Calculated properties

compound; space group; functional; cell volume per atom [Å^3/atom]; measured
Ba2CaBi2; Ibam, orthorhombic; r2SCAN+rVV10; 43; -
Cs2CoU3O12; R-3m, rhombohedral; r2SCAN+U; 17; -
PbIn2PuO8; Cmmm, orthorhombic; r²SCAN; 14; -
Sn2Te3; Pnma, orthorhombic; r2SCAN+rVV10; 34; -
Y2Pd3CuGa4; P-4m2; r²SCAN; 18; -
V2Ni3Rh4; C2/m, monoclinic; r²SCAN; 13; -
PtCuZnGa; F-43m, cubic; r²SCAN; 14; -
GdNiGe; Pnma; r²SCAN; 18; -
C4H10Cl2N6O4Zn; P21/c; r2SCAN+rVV10; 10; volume = 10.23 Å³/atom (diffraction)
Sr2AgGaN; P21/m, monoclinic; r²SCAN; 24; -
ScAg4; I4/mmm, tetragonal; r²SCAN; 18; ScAg4 (I4/m): volume = 17.58 Å³/atom (diffraction)
Ba4GeSb; Pnma, orthorhombic; r²SCAN; 41; -
C14H14BrNO; P-1, triclinic; r2SCAN+rVV10; 10; -
ScPt6Cu5; P2/m; r²SCAN; 14; -
AgCdBr3; P21/m, monoclinic; r2SCAN+rVV10; 27; -
AgRhO3; Pmma, orthorhombic; r²SCAN; 12; -
Ra2GdNpO6; Fm-3m, cubic; r²SCAN; 17; -
Hf2Ru5InB2; P4/mbm, tetragonal; r²SCAN; 14; -
NaBaNdSi3O9; P212121, orthorhombic; r²SCAN; 14; -
Na2Pb(OH)6; R-3, rhombohedral; r2SCAN+rVV10; 10; -
Tl3TbEr2Te6; C2/m, monoclinic; r2SCAN+rVV10; 34; -
C4H3CuI2N2; P21/c, monoclinic; r2SCAN+rVV10; 16; volume = 16.12 Å³/atom (293 K, diffraction)
Sr2NiCoO6; I4/mmm, tetragonal; r2SCAN+U; 11; -
YPaN2Te; I4mm, tetragonal; r²SCAN; 20; -